compound  symmetry  case  functional  remark  result  measured
HfO8V2W  Cmmm  ferromagnetic  DFT (LDA)  -  density of states within about 0.4 eV of the Fermi energy 0.532 states/eV per atom; electron spin polarization in an energy window around E_F 74.41 %; largest local magnetic moment (spin contribution) 1.443 μ_B  -
TlBiSe2  R-3m  -1% biaxial strain in the (0001) plane  DFT (PBEsol)  without LO-TO splitting  maximum zone-center phonon frequency (no LO-TO splitting) 146 cm-1  -
NiAs-type titanium monoantimonide  -  -  rSCAN  -  formation energy from the elements -0.57 eV per atom  formation enthalpy = -126.6 kJ/mol (powder, 298 K, high-temperature direct synthesis calorimetry)
LaO8ScTa2  P2  -  DFT (PBE)  -  conduction-band effective mass 2.42 m0  -
SrHg2  P6/mmm  -  DFT (LDA)  doubtful  mean carrier speed at the Fermi energy 5.995 10⁵ m/s  -
Ag4Cu3Al  Pmm2  +2% biaxial strain in the (100) plane  DFT (r2SCAN)  -  cell volume per atom 15.2 Å³/atom  -
potassium chromite (KCrO2)  C2/m  (100) plane strained biaxially by -2%  DFT (PBEsol)  -  cell volume per atom 11.4 Å³/atom  unstrained KCrO2 (R-3m): volume = 11.97 Å³/atom (diffraction)
AlGa2In3N6  P31m  -  PET-OMat-S (machine-learned potential)  -  cell volume per atom 13.7 Å³/atom  -
ordered Sn0.5Ge0.5S0.25Se0.75  Pm  -  HSE06@PBE  -  calculated direct band gap 1.387 eV  -
ordered ScIn0.5Ga0.5Se3  R3  (0001) plane strained biaxially by +1%  SevenNet-0 (machine-learned potential)  -  cell volume per atom 24.8 Å³/atom  -
Hg3S2Te  C2  P1 order with 13% unlike pairs  MACE-MPA-0+D3(BJ) (machine-learned potential)  -  cell volume per atom 26.2 Å³/atom  -
GaAl3As4  Amm2  -  DFT (PBEsol)  without LO-TO splitting  maximum zone-center phonon frequency (no LO-TO splitting) 376 cm-1  -
AlB2N3  Cm  at 2 GPa  optB86b-vdW  -  calculated direct band gap 3.042 eV  -
CaF2-type chromium dioxide  -  -  PW91  -  calculated bandgap energy 0.52 eV  -
PbSb2Si  R3m  -  SCAN  -  calculated bandgap energy 0.00 eV  -
AsIn6Sb5  P3m1  -  DFT (PBEsol)  -  cell volume per atom 33.6 Å³/atom  -